DFT results

formula & symmetry & case & method & remark & result & lab value \\
\hline
rock salt aluminum nitride & - & - & DFT (PBE) & - & theoretical bandgap 4.69 eV & AlN (2H, P63mc): band gap 6.2 eV (direct) \\
ScVSi$_4$ & - & (110) film, ca. 8 Å thick, in the ordered crystal's own setting, outermost Sc sites occupied by La & DFT (PBE) & doubtful: the cells may differ in a second way, such as a distortion that only some of them made, so their differences needn't come from the stated change & DOS near E$_F$ (about ±0.2 eV) 0.601 states/eV per atom; near-E$_F$ spin polarization 5.20 %; maximum spin magnetic moment on a single atom 1.091 Bohr magnetons & - \\
Co$_4$Cu & Immm, no. 71 & (0 0 1) surface, thickness t = 12.2 Å & DFT (PBE) & - & DOS near E$_F$ (about ±0.2 eV) 1.018 states/eV per atom; near-E$_F$ spin polarization -72.34 %; maximum spin magnetic moment on a single atom 1.808 Bohr magnetons & - \\
Cu$_6$ZnGe & P$\bar{6}$m2, no. 187 & - & DFT (PBEsol) & - & DOS near E$_F$ (about ±0.4 eV) 0.309 states/eV per atom & - \\
zinc tin antimonide & I$\bar{4}$2d, no. 122 & S-on-Sb substitution, 1/16 substitution & MACE-MPA-0 (machine-learned potential) & - & substitution energy E$_{sub}$ -0.44 eV & - \\
BiSbTe$_3$ & - & In-on-Bi substitution in a sheet, 1/4 substitution & r2SCAN meta-GGA & doubtful & electron affinity (EA) 4.59 eV & - \\
Hf$_2$TiS$_6$ & C2/m, no. 12 & sheet, 1-layer & PBE+D3(BJ) & - & hole effective mass (harmonic mean over directions) 0.219 m₀ & - \\
Y$_2$ScInN$_4$ & C2/m, no. 12 & neutral missing In atom, pure-element reservoirs, 32-atom supercell & DFT (PBE) & doubtful: it includes the strain energy of another functional's geometry & E$_f$ 4.56 eV & - \\
alpha-silicon nitride & - & S-on-N substitution (site 4 of 4), 1/16 substitution & DFT (PBEsol) & doubtful: the moment doesn't fit the electron count, so bands are partly filled on this k-mesh & net magnetic moment of the simulation cell (spin only) 0.753 Bohr magnetons; maximum spin magnetic moment on a single atom 0.043 Bohr magnetons & - \\
WMo3S4Te4 & P3m1 & Se substituting for S (site 3 of 4), 1 in 16 & DFT-LDA & doubtful: it includes the strain energy of another functional's geometry & substitution energy E$_{sub}$ 0.63 eV & - \\
2H-tantalum disulfide & - & sheet, 3 layers thick & PBE+D3(BJ) & - & workfunction 5.93 eV & TaS2 (P63/mmc): work function 5.6 eV \\
Bi$_4$Sb$_4$Te$_5$Se$_7$ & P2/m, no. 10 & - & PBE+D3(BJ) & - & average distance between Te and its 3 nearest neighbours 3.020 Å; average distance between Se and its 3 nearest neighbours 2.942 Å & - \\
cesium chloride & - & (110) film, ≈8 Å thick, Cs → Tl substitution at the outermost Cs sites & PBE0@PBE & - & electron affinity (EA) 3.18 eV & - \\
barium orthostannate & - & (001) film, approximately 13 Å thick & DFT (PBEsol) & - & VBM depth below vacuum 3.78 eV & - \\
TiTaSi4 & P2/c & - & DFT (PBEsol) & - & formation energy from the elements -0.62 eV/atom & - \\
BaPbS2O8 & Pmc21 & neutral Pb-on-S antisite (site 1 of 2), 24-atom cell & PBE0@PBE & doubtful: the cell, or its vacuum, may be too small for this result & theoretical largest energy gap near the Fermi level 3.263 eV; theoretical energy of the lowest unoccupied state relative to the highest occupied state 3.263 eV & - \\